| Compound | Symmetry | Case | Method | Remark | Result | measured |
|---|---|---|---|---|---|---|
| ZrHf₂S₃Se₃ | No. 157 | 2D sheet, 1 layer | HSE06+D3 | doubtful | ionization energy 6.42 eV | - |
| Ti₄Mg₃CaO₁₂ | No. 6 | - | rigid-ion Morse (force field) | - | elastic Debye temperature 770.9 K | - |
| Ti4AuInC2 | P-6m2 | (11-20) surface, 4.6 Å film | PET-OMat-S (machine-learned potential) | - | surface energy 2.00 J/m2 | - |
| Ca3LaGe2 | Pmc21 | (110) surface, 8.5 Å film | r²SCAN+D3(BJ)-ATM | - | work function 3.12 eV | - |
| Ga₂Mn₂Si (0001) | No. 164 | 14.9 Å film | HSE06 | - | theoretical band gap 0.00 eV | - |
| IrCo5Al6 | Cmmm | - | PBEsol | without LO-TO splitting | highest zone-center phonon frequency 432 cm-1 | - |
| RbSiH3 | P21/m | (001) surface, 13.2 Å film | PBEsol | - | electron affinity 2.32 eV | - |
| SnAuSb | No. 216 | neutral Sn antisite on the Au site (SnAu), 24-atom cell, from the pure elements | LDA | doubtful: it includes the strain energy of another functional's geometry | formation energy 0.58 eV | - |
| MgScAu2Si2 | P-6m2 | (11-20) surface, 8.4 Å film | HSE06 | - | density of states within about 0.2 eV of the Fermi level 0.311 states/eV per atom | - |
| Pd₂B | No. 58 | - | LDA | doubtful: it includes the strain energy of another functional's geometry | formation energy -0.26 eV/atom | - |
| Ni₂PdFeN | No. 123 | substitutional Mn impurity at the Fe site (MnFe), 1 in 6 | r²SCAN | - | density of states within about 0.4 eV of the Fermi level 0.703 states/eV per atom; spin polarisation near the Fermi level -55.52 %; net spin moment of the cell 26.85 μB; largest spin moment on one atom 3.474 μB | - |
| Pt₈WMo₃ | No. 12 | - | TM | doubtful: it includes the strain energy of another functional's geometry | formation energy -0.36 eV/atom | - |
| gamma-FeLiO₂ | - | - | rigid-ion Morse (force field) | - | volume 8.4 Å³/atom | - |
| Zr₃As₂ (100) | No. 62 | 10.5 Å film | r²SCAN | - | work function 3.80 eV | - |
| Al₂CuAu₆ | No. 69 | - | PBEsol | without LO-TO splitting | highest zone-center phonon frequency 279 cm-1 | - |
| InAl2BN4 | P-42m | Sc substituting for In, 1 in 8 | LDA | doubtful: it includes the strain energy of another functional's geometry | substitution energy -3.19 eV | - |
| B1 PuS | - | substitutional P impurity at the S site (PS), 1 in 16 | PBEsol | - | density of states within about 0.4 eV of the Fermi level 2.803 states/eV per atom; spin polarisation near the Fermi level 88.55 %; net spin moment of the cell 88.04 μB; largest spin moment on one atom 4.828 μB | - |
| rhombohedral CuLaO₃ | - | substitutional Na impurity at the La site (NaLa), 1 in 8 | r²SCAN | - | lattice constant a 5.450 Å; lattice constant c 13.17 Å; mean distance from the doped site to its 9 nearest neighbours 2.733 Å; change in volume per atom -1.454 % | - |
| In₅Rh₆La | No. 65 | neutral vacant Rh site (VRh) (14-fold site), 36-atom cell, from the pure elements | PBEsol | - | formation energy 0.74 eV | - |
| ZrTi5Ga2C2 | Amm2 | - | HSE06 | - | volume 14.5 Å³/atom | - |
| TiCo₂O₄ | No. 74 | - | HISS | not the ground state | theoretical widest gap near the Fermi level 3.109 eV; theoretical gap between filled and empty levels 3.109 eV; largest spin moment on one atom 2.696 μB | TiCo2O4 (alloy, Fd-3m): ordered moment 2.11 μB (for Co, 1.6 K, neutron powder diffraction) |
| Zn₂CdMgO₄ | No. 82 | substitutional Ge impurity at the Cd site (GeCd), 1 in 5 | PBEsol | doubtful | substitution energy 0.17 eV | - |
| MoZrTi₂Te₈ | - | neutral vacant Ti site (VTi) in a sheet, 24-atom cell | r²SCAN | not the ground state | height between the outermost atoms 3.560 Å; mean outward shift of the defect site's first shell of neighbours 0.025 Å; largest shift of a host atom 0.126 Å | - |
| Al₄Ga₄TeSe₇ | No. 156 | substitutional Zn impurity at the Ga site (ZnGa) (site 2 of 4), 1 in 16 | MACE-MPA-0+D3(BJ) (machine-learned potential) | - | substitution energy 0.78 eV | - |
| TlHfS2F | P21/m | - | r²SCAN | doubtful | hole mass (harmonic mean over directions) 0.674 m_e | - |
| Mo₅V₃N₈ | No. 187 | - | PET-OMat-S (machine-learned potential) | - | elastic constant C44 221.2 GPa; Poisson's ratio (Hill average) 0.241 | - |
| Mg₂Si (100) | No. 129 | 10.3 Å film | BLYP | doubtful: it includes the strain energy of another functional's geometry | surface energy 0.59 J/m2 | - |
| Al₂Nb₂Hf | No. 127 | substitutional Hg impurity at the Al site (HgAl), 1 in 12 | PBEsol | - | density of states within about 0.4 eV of the Fermi level 0.700 states/eV per atom | - |
| Pb₄MgS₂Se₃ (112̄0) | No. 160 | 8.3 Å film | PBEsol | doubtful: the cells may differ in a second way, such as a distortion that only some of them made, so their differences needn't come from the stated change | electron affinity 3.42 eV | - |
| CaMg2Pd9 | P4/mmm | Au substituting for Pd (site 3 of 4), 1 in 18 | mBEEF | - | density of states within about 0.4 eV of the Fermi level 0.760 states/eV per atom | - |
| MgFr₂F₄ | No. 139 | - | r²SCAN | - | mean electron effective mass 0.37 m_e | - |
| Mo₄S₄Se₃Te | No. 8 | neutral vacant Se site (VSe) (site 1 of 3), 24-atom cell, from the pure elements | r²SCAN+D3(BJ) | - | formation energy 3.08 eV | - |